PBEsol+D3 predicts that BaPb (space group No. 63) has a density of states within about 0.2 eV of the Fermi level of 0.432 states/eV per atom.

r2SCAN meta-GGA gives B2 AlPd a density of states within about 0.2 eV of the Fermi level of 0.297 states/eV per atom.

PW91 gives Ta2NbN3 (space group No. 174) a density of states within about 0.2 eV of the Fermi level of 0.109 states/eV per atom.

DFT (PBE) predicts that W4Nb (space group No. 166) has a density of states within about 0.2 eV of the Fermi level of 0.392 states/eV per atom.

r²SCAN+D3(BJ) predicts that WReSe3Te (space group No. 156) (at a pressure of 6 GPa) has a density of states within about 0.2 eV of the Fermi level of 0.508 states/eV per atom.

DFT (PBE) predicts that Mn2NiZnAl4 (space group No. 47) has a density of states within about 0.2 eV of the Fermi level of 0.423 states/eV per atom, a spin polarisation near the Fermi level of -3.20 % and a largest spin moment on one atom of 2.429 μB.

PW91 predicts that 4H-Ag (space group P63/mmc) (started as P63/mmc) has a density of states within about 0.2 eV of the Fermi level of 0.277 states/eV per atom and an energy relative to the fcc structure of 2.97 meV/atom.

r²SCAN+D4 predicts that EuTe (space group No. 225) (+2% strain applied along the [111] axis) (remark: doubtful) has a density of states within about 0.2 eV of the Fermi level of 0.454 states/eV per atom and a spin polarisation near the Fermi level of 87.43 %.

DFT-LDA gives V2MnSi (space group No. 225) a density of states within about 0.2 eV of the Fermi level of 1.369 states/eV per atom, a mean Fermi velocity of 2.340 10⁵ m/s, a spin polarisation near the Fermi level of 33.55 % and a largest spin moment on one atom of 0.615 μB.

rSCAN predicts that CsCl-type RhAl (at a pressure of 5 GPa) has a density of states within about 0.2 eV of the Fermi level of 0.243 states/eV per atom and a mean Fermi velocity of 6.199 10⁵ m/s.

DFT-LDA predicts that Li2TlIn (space group No. 216) has a density of states within about 0.2 eV of the Fermi level of 0.247 states/eV per atom and a mean Fermi velocity of 7.325 10⁵ m/s.

DFT (PBEsol) gives ordered Si0.5Ge0.5 (space group No. 194) a density of states within about 0.2 eV of the Fermi level of 0.367 states/eV per atom, a shear modulus (Hill average) of 28.41 GPa, a Young's modulus (Hill average) of 76.38 GPa and an energy relative to the Imm2 structure of 259.1 meV/atom.

DFT-LDA gives WMoSe6 (space group P4/mmm) (remark: doubtful) a density of states within about 0.2 eV of the Fermi level of 0.686 states/eV per atom.

DFT (PBE) predicts that CsCl-type CoSi (space group Pm-3m) has a density of states within about 0.2 eV of the Fermi level of 0.860 states/eV per atom, a spin polarisation near the Fermi level of -56.61 %, a largest spin moment on one atom of 0.557 μB and an energy relative to the P213 structure of 202.3 meV/atom.

DFT-LDA predicts that InGaTe3 (space group No. 12) has a density of states within about 0.2 eV of the Fermi level of 0.213 states/eV per atom.

DFT-LDA gives rock-salt NbN (remark: doubtful) a density of states within about 0.2 eV of the Fermi level of 0.428 states/eV per atom.

DFT (PBE) gives WTiSi2 (space group No. 26) (under uniaxial strain of +2% in the [001] direction, other dimensions fixed) a density of states within about 0.2 eV of the Fermi level of 0.728 states/eV per atom.

WC gives LuN (space group No. 225) (ε_biax = +0.8% in the (001) plane) a density of states within about 0.2 eV of the Fermi level of 0.040 states/eV per atom.

PW91 gives Hf2TiMoSi4 (space group No. 47) (at a pressure of 8 GPa) a density of states within about 0.2 eV of the Fermi level of 0.601 states/eV per atom.

PBE+SOC predicts that ZrCu2Au (space group No. 225) has a density of states within about 0.2 eV of the Fermi level of 0.598 states/eV per atom and a mean Fermi velocity of 4.306 10⁵ m/s.

r2SCAN meta-GGA predicts that LiNiGa2 (space group No. 225) has a density of states within about 0.2 eV of the Fermi level of 0.226 states/eV per atom, a mean Fermi velocity of 10.41 10⁵ m/s, a shear modulus (Hill average) of 55.78 GPa, a Young's modulus (Hill average) of 143.3 GPa, an elastic constant C11 of 144.0 GPa and an elastic constant C12 of 94.57 GPa.

DFT (PBE) predicts that Sc2RuBiO6 (space group No. 146) (ε_biax = -1.5% in the (0001) plane) has a density of states within about 0.2 eV of the Fermi level of 0.476 states/eV per atom, a spin polarisation near the Fermi level of -98.24 %, a largest spin moment on one atom of 0.596 μB, an energy relative to the unstrained cell of 3.996 meV/atom and a mean in-plane stress, positive in tension of -3.270 GPa.

rev-vdW-DF2 gives Nb3Ru3SnGeSi2 (space group Pm) a density of states within about 0.2 eV of the Fermi level of 0.560 states/eV per atom.

DFT (PBEsol) predicts that Mo2HfCN2 (space group I4/mmm) has a density of states within about 0.2 eV of the Fermi level of 0.575 states/eV per atom.

optB86b-vdW predicts that RhSi (space group No. 14) (under uniaxial strain of -3.6% in the [001] direction, other dimensions fixed) (remark: doubtful: the average over energy may be far from the value at the Fermi level itself, and can even change the other way) has a density of states within about 0.2 eV of the Fermi level of 0.079 states/eV per atom.

DFT (PBEsol) gives AuAgIn (space group No. 194) a density of states within about 0.2 eV of the Fermi level of 0.218 states/eV per atom.

RPBE gives Ta2NbSi6 (space group No. 21) (ε_biax = +2% in the (001) plane) a density of states within about 0.2 eV of the Fermi level of 0.326 states/eV per atom.

DFT (PBEsol) predicts that TiTaRu2 (space group No. 123) (-1% strain applied along the [001] axis) has a density of states within about 0.2 eV of the Fermi level of 0.782 states/eV per atom, a mean Fermi velocity of 3.000 10⁵ m/s, an energy relative to the unstrained cell of 0.441 meV/atom and a uniaxial stress, positive in tension of -0.798 GPa.

r2SCAN meta-GGA predicts that LaPd2Si3 (space group P6/mmm) (remark: doubtful) has a density of states within about 0.2 eV of the Fermi level of 0.404 states/eV per atom.

When FeB (Pnma) is measured, the ordered moment is 1.1 μB (for Fe, 4 K, magnetisation). DFT (PBEsol) gives FeB (space group No. 62) a density of states within about 0.2 eV of the Fermi level of 0.791 states/eV per atom, a spin polarisation near the Fermi level of -77.54 % and a largest spin moment on one atom of 1.161 μB.

DFT (PBE) predicts that MnP-type PtGe has a density of states within about 0.2 eV of the Fermi level of 0.273 states/eV per atom.

DFT (PBEsol) predicts that Ru2Rh (space group P-3m1) has a density of states within about 0.2 eV of the Fermi level of 0.977 states/eV per atom, a Drude plasma energy (mean over directions) of 7.622 eV, a Drude plasma energy (in the basal plane) of 7.962 eV, a Drude plasma energy (along c) of 6.890 eV, a resistivity times mean free path, ρλ (mean over directions) of 5.020 10⁻¹⁶ Ω m² and a resistivity times mean free path, ρλ (in the basal plane) of 4.581 10⁻¹⁶ Ω m².